Simulation summary

| Crystal | Space group | Case | experimental value | Functional | Remark | Ionization energy [eV] |
|---|---|---|---|---|---|---|
| Y2ScInN4 (11-20) | #166 | d_slab = 5.1 Å | - | DFT-PBE | - | 3.33 |
| β-Ge3N4 | P63/m | (0001) surface, 6.2 Å film | - | PBE+D3 | - | 6.17 |
| diamond cubic Si (110) | #227 | 3.8-Å-thick slab passivated with hydrogen | - | revTPSS | - | 5.19 |
| BiSbTe3 | #12 | ultrathin sheet, 2L | - | PBE0@PBE | - | 5.15 |
| zinc-blende ZnTe (110) | - | d_slab = 10.9 Å | ionisation energy 5.76 eV ((110) face) | DFT-PBEsol | - | 5.24 |
| Ga6Te2SSe3 | - | ultrathin sheet | - | DFT (LDA) | doubtful | 5.76 |
| zinc-blende AlP | F-43m | (110) surface, 13.6 Å film | - | DFT-r2SCAN | - | 6.00 |
| In3Al3P3Sb2As (10-10) | #157 | d_slab = 18.9 Å | - | B3LYP | - | 4.90 |
| ZrSnS4 (110) | #74 | d_slab = 10.2 Å | - | DFT-PBEsol | - | 6.17 |
| AlN (110) | #225 | d_slab = 5.7 Å | AlN (P63mc): ionisation energy 9.5 eV (air-exposed epitaxial film, unchanged after sputter and anneal, synchrotron ARUPS) | DFT (LDA) | - | 4.81 |
| B2 RbBr (110) | - | d_slab = 11.5 Å | - | DFT-PBEsol | - | 5.27 |
| Zn2PBr | #160 | ultrathin sheet, 2L | - | PBE+D2 | doubtful | 4.13 |
| monoclinic HfO2 (001) | - | d_slab = 7.8 Å | - | AM05 | - | 7.03 |
| rock-salt TlBr | Fm-3m | (001) surface, 6.8 Å film | - | r²SCAN+SOC | - | 5.78 |
| TaWS4 | #8 | ultrathin sheet, 1-layer slab | - | vdW-DF-cx | - | 5.88 |
| Bi2Cl3I3 | - | ultrathin sheet | - | LAK | doubtful | 7.05 |